Simulation summary

compound; symmetry; case; functional; remark; result; measured
ordered Si0.875Ge0.125; P-43m; -; PBE0@PBE; -; "calculated maximum bandgap in the neighbourhood of the Fermi energy 1.542 eV; calculated E_LUMO − E_HOMO 1.542 eV"; -
BiSbSe2Te; P2/m; 2D sheet, 1 layer; DFT-LDA; -; cleavage energy Ecl 0.31 J m⁻²; -
AlN; F-43m; (110) surface, 6.2 Å film; PBE+D3(BJ); -; E_vac − E_CBM 3.15 eV; AlN (P63mc): electron affinity 1.9 eV
V2Mo8Ge3Si3; C2; -; r2SCAN+rVV10; -; near-Fermi-level density of states (DOS, window half-width ≈ 0.4 eV) 0.589 states/eV per atom; -
hexagonal MoP(11-20) surface; -; 9.6 Å film; GGA-PBE; -; electron work function 4.52 eV; -
wurtzite MgTe; P63mc; -; GGA-PBEsol; -; calculated Eg 2.39 eV; band gap 3.49 eV (β, wurtzite, direct)
ordered Ga0.5Al0.5N; R3m; Cd_Al defect, 1 in 7; GGA-PBEsol; -; "total spin magnetic moment of the cell 1 Bohr magnetons; maximum local spin moment 0.225 Bohr magnetons"; -
NbWS2Se2; P3m1; -; DFT-LDA; doubtful; near-Fermi-level density of states (DOS, window half-width ≈ 0.4 eV) 0.385 states/eV per atom; -
TiHf2NbC4(010) surface; C2/m; 7.9 Å film; GGA-PBE; -; electron work function 3.37 eV; -
Li3Ga2(0001) surface; R-3m; 4.6 Å film; GGA-PBEsol; -; near-Fermi-level density of states (DOS, window half-width ≈ 0.2 eV) 0.554 states/eV per atom; -
SnO; Pmn21; sheet, 4 layers; rVV10; -; E_vac − E_CBM 3.44 eV; SnO (P4/nmm): electron affinity 3.8 eV (printed film about 4 nm thick, UPS)
wurtzite InN; P63mc; O_i× defect, 36-atom cell, In-rich; DFT-LDA; doubtful: it includes the strain energy of another functional's geometry; energy of formation -0.02 eV; -
InGaAl2O6; Cm; -; DFT-LDA; doubtful: it includes the strain energy of another functional's geometry; mixing enthalpy with respect to Cm GaAlO3 and Cm InAlO3 -13.56 meV/atom; -
β-tin Si; I41/amd; (001) surface, 7.9 Å film; GGA-PBEsol; -; electron work function 4.68 eV; Si (Fd-3m): work function 4.85 eV (single crystal, (001) face, 2x1 reconstructed clean surface)
ReSTe(001) surface; F-43m; 10.2 Å film; GGA-PBE; -; electron work function 4.62 eV; -
Co3Ni2Si10; C2/m; v_Si× defect (site 3 of 5), 45-atom cell; r2SCAN meta-GGA; -; near-Fermi-level density of states (DOS, window half-width ≈ 0.4 eV) 0.273 states/eV per atom; -
α-GeSe; -; 2D sheet, 4 layers; rev-vdW-DF2; doubtful; cleavage energy Ecl 0.44 J m⁻²; -
Ni3Sn-type LaAl3; -; -; SevenNet-l3i5 (machine-learned potential); -; formation energy per atom -0.47 eV per atom; formation enthalpy -176 kJ/mol, or -0.456 eV/atom (powder, direct calorimetry)
MgPbSSe(11-20) surface; R3m; 6.1 Å film; HSE06@PBE; -; ionization potential 5.00 eV; -
ordered W0.5Mo0.5O3; P4mm; vanadium dopant on a molybdenum site, 1 in 4; GGA-PBE; -; ΔE_sub 0.75 eV; -
Co; Fm-3m; -; DFT-LDA; -; "near-Fermi-level density of states (DOS, window half-width ≈ 0.2 eV) 1.239 states/eV per atom; Fermi-surface average of vF 3.510 10⁵ m/s; spin polarization ratio near the Fermi energy -72.83 %; maximum local spin moment 1.631 Bohr magnetons"; Co (cubic close-packed (fcc), nanocrystalline, Fm-3m): ordered moment 1.8 μB (film, 21.6 nm, for Co, 300 K, SQUID magnetometry)
CdInAlO4; R3m; v_O× defect (site 2 of 4), 28-atom cell, from the pure elements; AM05; doubtful: it includes the strain energy of another functional's geometry; energy of formation 4.22 eV; -
GaTaO4(010) surface; Pmc21; 15.0 Å film; HSE06@PBE; -; calculated Eg 4.68 eV; bulk GaTaO4 (P2/c): band gap 4.61 eV (powder, diffuse reflectance)
In2Ga2AsSb3; P1; Ti_Ga defect (next to 4 Sb), 1 in 8; r2SCAN meta-GGA; -; ΔE_sub 0.73 eV; -